CaMn3Ni4O12 (space group Im-3) by PBE+U -> unit-cell parameter a 7.367 angstrom
Pr3InN (space group No. 221) by DFT-PBEsol -> unit-cell parameter a 4.851 angstrom, crystal density 8.022 g cm⁻³, average nearest-neighbour interatomic distance 2.627 angstrom [expt.: a = 5.01 Å (diffraction)]
SnSi4C3Ge2 (space group No. 160) by DFT (LDA) -> unit-cell parameter a 3.449 angstrom, unit cell dimension c 43.65 angstrom, crystal density 4.568 g cm⁻³, average nearest-neighbour interatomic distance 2.014 angstrom, shortest bond length from Si to its first coordination sphere 1.859 angstrom, first-shell Si bond distance (max.) 2.324 angstrom
Mo3Ru6Co (space group No. 156), (0001)-plane biaxial strain: -0.75% by DFT-PBEsol -> unit-cell parameter a 2.689 angstrom, unit cell dimension c 21.67 angstrom, crystal density 11.66 g cm⁻³, average nearest-neighbour interatomic distance 2.616 angstrom, shortest bond length from Co to its first coordination sphere 2.517 angstrom, first-shell Co bond distance (max.) 2.689 angstrom